HgSi4B30S10 (R-3m) / a learned potential, on a structure that the potential relaxed and DFT didn't / equilibrium volume V_0 from ML force field relaxation only (no DFT relaxation): 13.89 Å3/atom / E_f (MLIP energy and geometry, not DFT-relaxed): -0.237 eV/atom / machine-learned force field energy above the hull of competing phases (MLFF-optimised geometry, not optimised by DFT): 115 meV per atom
Zn2BeMoN4 (Pna21) / hybrid DFT (HSE06) / calculated smallest valence-to-conduction band separation at the same k-point: 3.44 eV
RbLiSi2O5 (P21) / DFT (r2SCAN) / enthalpy of formation: -2.81 eV/atom
Co6H (P-3m1) / DFT (r2SCAN) / enthalpy of formation: 0.04 eV/atom
ScRe2Si2 (Pmmn) / DFT (r2SCAN) / enthalpy of formation: -0.27 eV/atom
K3HoP2O8 (P21/m) / DFT (r2SCAN) / mean atomic volume: 13.7 Å3/atom
Th4Y2O11 (Cm) / DFT (r2SCAN) / magnetic moment per atom: 0.00 μB per atom
OsAsTe (F-43m) / DFT (r2SCAN) / magnetic moment per atom: 0.00 μB per atom
FeSbO4 (Cm) / PBE+U / mass density: 5.78 g/cm³ [observed: FeSbO4 (rutile, P42/mnm): density 6 g/cm³ (powder)]
ScCaCsTe3 (Cmcm) / DFT-PBE / calculated smallest valence-to-conduction band separation at the same k-point: 1.90 eV
Pt4Na3K5As8 (Pmm2) / r2SCAN+rVV10 / mass density: 5.42 g/cm³ / energy above the convex hull of competing phases: 39 meV per atom / cohesive energy E_c: 3.41 eV/atom
BiCaNa (Pnma) / hybrid DFT (HSE06) / calculated smallest valence-to-conduction band separation at the same k-point: 0.81 eV
cubic double perovskite NbCrSr2O6 / DFT (r2SCAN) / enthalpy of formation: -3.09 eV/atom
AgCuB2S4 (I-4) / HSE06, on the structure from HSEsol / ε_∞ (HSE06): 6.77
Li2MgSnS4 (Pna21) / DFT (r2SCAN) / enthalpy of formation: -1.22 eV/atom
La2NiGeO6 (R-3) / r2SCAN+U / enthalpy of formation: -2.82 eV/atom
AlGaCs2H4 (P21/m) / DFT (r2SCAN) / magnetic moment per atom: 0.00 μB per atom
perovskite FeCaO3 (Pnma) / r2SCAN+U / mass density: 4.46 g/cm³ / energy above the convex hull of competing phases: -18 meV per atom / DOS at E_F: 0.06 per eV per atom
MoTaTe4 (P-62m) / r2SCAN+rVV10 / magnetic moment per atom: 0.00 μB per atom
PdCoK2F6 (P-1) / r2SCAN+U / mass density: 4.04 g/cm³ / energy above the convex hull of competing phases: 49 meV per atom
CsAlGe2O6 (I41/a) / r2SCAN+rVV10 / magnetic moment per atom: 0.00 μB per atom
WCo2Cl7 (P2/c) / r2SCAN+U+rVV10 / mean atomic volume: 25.9 Å3/atom
TaHf2As2Te2 (R-3m) / r2SCAN+rVV10 / enthalpy of formation: -0.82 eV/atom
TiYB4 (P6/mmm) / the RPA on formation and cohesion (on PBEsol's orbitals) / RPA atomization energy per atom: 5.89 eV/atom
Li3Tl (Pm-3m) / DFT (r2SCAN) / mean atomic volume: 19.0 Å3/atom [observed: Li3Tl (Fm-3m): volume 18.55 Å³/atom (diffraction)]
Be2PO4F (P21) / DFT (r2SCAN) / mass density: 2.65 g/cm³ / cohesive energy E_c: 5.73 eV/atom
CoF4 (P21/c) / DFT (r2SCAN) / mean atomic volume: 12.2 Å3/atom
W3Ni2N (P4132) / DFT (r2SCAN) / mass density: 15.60 g/cm³ / energy above the convex hull of competing phases: -1 meV per atom / cohesive energy E_c: 6.52 eV/atom / DOS at E_F: 0.39 per eV per atom
CsAsTeO6 (P312) / r2SCAN+rVV10 / shear modulus: 31 GPa / Young's modulus of elasticity: 82 GPa
CuLiS (P4/nmm) / DFT (r2SCAN) / r2SCAN-calculated ε_inf: 6.58
Pd5Mn3 (Cmmm) / DFT-PBE / magnetic moment per atom: 0.51 μB per atom
V6Ta2Hf (P-3m1) / DFT-PBE / compression modulus: 172 GPa